First-principles data

GeSe, two-dimensional crystal, uniaxial strain of +2.4% parallel to the shortest primitive vector, no Poisson relaxation; DFT (LDA); hole mass (harmonic mean over directions) 0.156 m_e
RbThCuS3 [Cmcm]; DFT (r2SCAN) (remark: doubtful); hole mass (harmonic mean over directions) 1.129 m_e
Sc3GaAl2N6 [Amm2], (100) plane strained biaxially by -1.2%; DFT (r2SCAN); hole mass (harmonic mean over directions) 0.414 m_e; energy relative to the unstrained cell 4.253 meV/atom; mean in-plane stress, positive in tension -4.785 GPa
BaMnSb2 [I4/mmm], P = 4 GPa; PBE+U; largest spin moment on one atom 4.317 μB [experiment: BaMnSb2 (I4/mmm): ordered moment 3.95 μB (for Mn, at 4 K, by neutron diffraction, on a single crystal)]
CdFeCoO4 [Imma]; PBE+U; largest spin moment on one atom 4.290 μB
Ge2HfN4 [Cc]; PET-OMat-S (machine-learned potential); volume 12.0 Å³ per atom
BiSbTe3 [R3m]; rev-vdW-DF2; elastic constant C44 29.57 GPa; Poisson's ratio (Hill average) 0.242
bcc W; CHGNet 0.3.0 (machine-learned potential); longitudinal speed of sound in a polycrystal 4.216 km/s; transverse speed of sound in a polycrystal 1.685 km/s; elastic Debye temperature 224.7 K [experiment: longitudinal speed of sound 5410 m/s (polycrystal, drawn), transverse speed of sound 2.86 km/s (298 K), Debye temperature 315 K (average value)]
HfVCN [P3m1]; rev-vdW-DF2; mean Fermi velocity 4.186 10⁵ m/s
HgZnSTe [R3m]; DFT (r2SCAN) (remark: without LO-TO splitting); highest zone-center phonon frequency 294 cm⁻¹
Cd4Zn2Se3Te3 [Cm], -1.2% uniaxial strain parallel to [010]; DFT-PBE; longest distance from Zn to its first shell of neighbours 2.682 Å; mean transverse strain 0.373 %
TiS2 [P-3m1], (0001) plane strained biaxially by -3%; PW91; density of states within about 0.2 eV of the Fermi level 0.229 states/eV per atom; mean Fermi velocity 4.175 10⁵ m/s
K2Te3 [Pnma]; BLYP; hole mass (harmonic mean over directions) 1.248 m_e
Al2TaNbO8 [Pnc2], (100) plane strained biaxially by +0.75%; DFT-PBEsol; volume 10.1 Å³ per atom
cubic CaTiO3 [Pm-3m], relaxed from Cmmm; SevenNet-l3i5 (machine-learned potential); volume 11.8 Å³ per atom [experiment: CaTiO3 (Pnma): volume 11.17 Å³/atom (diffraction)]
Sc2HfO5 [Cmc21], -2.4% uniaxial strain parallel to [100]; MACE-MPA-0 (machine-learned potential); volume 13.6 Å³ per atom